rhombohedral CdGa4Sb4Se (R3m) | DFT (PBEsol) | arithmetic mean of the Voigt and Reuss shear moduli 27.55 GPa | VRH Young's modulus 70.05 GPa | c11 92.73 GPa | c12 32.09 GPa | c13 27.29 GPa | c33 101.1 GPa
rhombohedral H6Li2MgZn (R3) | HSE06 hybrid DFT | calculated bandgap energy 3.52 eV
trigonal InSbSn (P3m1), +0.75% strain applied along the [0001] axis | OFR2 | atomic volume 28.5 Å³ per atom
BaAlZn2 (Fm-3m) | WC (remark: doubtful) | electronic DOS in a window of about ±0.2 eV centered on the Fermi energy 0.360 states/eV per atom
rhombohedral Al2La2S (R-3m) | HSE06 hybrid DFT | calculated bandgap energy 0.00 eV
tetragonal Co4NiPdY6 (I4/mmm), -2.4% strain applied along the [100] axis | HSE06 hybrid DFT | magnetic moment per atom 0.19 μ_B/atom
cubic AuCrZr2 (Fm-3m) | MS-B86bl (remark: doubtful: a missing or small moment may come from starting with too little spin, or none) | electronic DOS in a window of about ±0.2 eV centered on the Fermi energy 0.943 states/eV per atom | mean magnitude of the group velocity on the Fermi surface 3.217 10⁵ m/s
rhombohedral Cl2HfTe (R3m) | HSE06 hybrid DFT | calculated bandgap energy 2.18 eV
hexagonal AgRb3Te (P63/m), lattice fixed to that of Cs3AgTe | HSE06 hybrid DFT (remark: without LO-TO splitting) | highest optical phonon frequency at Γ 128 cm-1
rhombohedral Be2Cd2HgS5 (R3m) | DFT (PBEsol) | calculated bandgap energy 0.70 eV
tetragonal Cd2HgMgS4 (I-42m) | PET-OMAD-S (machine-learned potential) | ΔHf -0.72 eV/atom
AgCuCdSiSe4 (I-4) | r2SCAN meta-GGA | calculated bandgap energy 0.66 eV
orthorhombic AlCuGaZr (Pmmm) | DFT-LDA | ΔHf -0.48 eV/atom
orthorhombic sulfur dioxide (P212121) | rVV10 | lowest optical-branch frequency at the BZ center (negative for an imaginary mode) 58.70 cm-1
SnSi3 (P-4m2), at 2 GPa | HSE06 hybrid DFT | calculated minimum direct energy gap 1.031 eV
cubic AlAuTi (F-43m) | DFT-LDA | conduction-band effective mass 0.61 m_e
tetragonal ClIO2Sc2 (P4mm) | DFT (PBEsol) | ΔHf -2.82 eV/atom
Pd3Ag (Pm-3m), -2.25% biaxial strain in the (001) plane | HSE06 hybrid DFT | lowest optical-branch frequency at the BZ center (negative for an imaginary mode) 133.1 cm-1
tetragonal Ag4CoFePd6 (I4/mmm) | r2SCAN+rVV10 (remark: not the ground state) | ΔHf -0.08 eV/atom
kesterite-type CZTSe | DFT (PBEsol) | atomic volume 22.6 Å³ per atom [measured: Cu2ZnSnSe4 (I-42m): volume 22.93 Å³/atom (diffraction)]
tetragonal Co3MnRh2Ti6 (I4mm) | DFT (PBEsol) | bulk elastic modulus 191 GPa
orthorhombic Ca2NiPdZn (Imm2), under biaxial strain of +1.5% in the (001) plane | r2SCAN meta-GGA | largest Pd–ligand distance in the first coordination shell 3.050 Å | εzz (z normal to the (001) plane) -1.310 %
trigonal AgIn3La2 (P3m1) | MS1 | atomic volume 27.4 Å³ per atom
triclinic CoPtRuV (P-1) | optPBE-vdW | electronic DOS in a window of about ±0.4 eV centered on the Fermi energy 0.935 states/eV per atom
tetragonal CdHfTa (P4/nmm) | MACE-MPA-0 (machine-learned potential) (remark: doubtful: it relaxed to a cell whose proportions differ from the given one's by over 8%; without LO-TO splitting) | highest optical phonon frequency at Γ 147 cm-1
tetragonal Mg3Rh4Ti (P4/mmm) | DFT (PBEsol) | atomic volume 14.4 Å³ per atom
orthorhombic AsSZn (Pmn21) | r2SCAN+rVV10 | electronic DOS in a window of about ±0.2 eV centered on the Fermi energy 0.298 states/eV per atom
monoclinic SSeTl (P21/c) | PET-OMat-S (machine-learned potential) | lowest optical-branch frequency at the BZ center (negative for an imaginary mode) 20.32 cm-1
orthorhombic Ru2V (Immm), under biaxial strain of +1.6% in the (100) plane, other dimensions fixed | MS2 | electronic DOS in a window of about ±0.2 eV centered on the Fermi energy 1.316 states/eV per atom | mean magnitude of the group velocity on the Fermi surface 3.277 10⁵ m/s
Ba3GeO (Pm-3m) | PBEsol+D3 | calculated bandgap energy 0.00 eV [measured: Ba3GeO (orthorhombic inverse perovskite, Pnma): band gap 0.58 eV (ceramic, 300 K, diffuse reflectance)]
rhombohedral Bi2GeSeTe3 (R3m), under biaxial strain of +1.2% in the (11-20) plane | r2SCAN+rVV10 | calculated minimum direct energy gap 0.255 eV
cubic HK3O4Se (P-43m) | DFT (PBEsol) | static εr 6.1